DFT results

chromium gallium carbide MAX phase (No. 194), spin-unpolarized
functional: r2SCAN meta-GGA
volume: 10.9 Å³/atom

BaB4S7 (Pmn21)
functional: r2SCAN+rVV10
volume: 16.5 Å³/atom

BiPd$_4$Li (No. 12)
functional: r2SCAN meta-GGA
volume: 16.2 Å³/atom

PbHgNa$_2$ (No. 63)
functional: r2SCAN+rVV10
volume: 27.9 Å³/atom

RhDySi (No. 62)
functional: r2SCAN meta-GGA
volume: 17.9 Å³/atom

AuRhTa$_6$ (No. 200)
functional: r2SCAN meta-GGA
volume: 17.3 Å³/atom

NbTiBiO$_6$ (No. 33)
functional: HSE06 hybrid DFT
volume: 12.3 Å³/atom

Pb$_2$HgSb$_2$ (No. 166)
functional: r2SCAN+rVV10
volume: 29.7 Å³/atom

AgRhS2 (R-3m)
functional: r2SCAN+rVV10
volume: 19.1 Å³/atom

Sc$_4$AsTe$_3$ (No. 194)
functional: r2SCAN meta-GGA
volume: 24.2 Å³/atom

BaCuSiTe3 (Pc)
functional: r2SCANh
volume: 32.1 Å³/atom

orthorhombic TiLa$_2$O$_5$
functional: r2SCAN meta-GGA
volume: 15.5 Å³/atom
measured: volume = 15.46 Å³/atom (293 K, diffraction)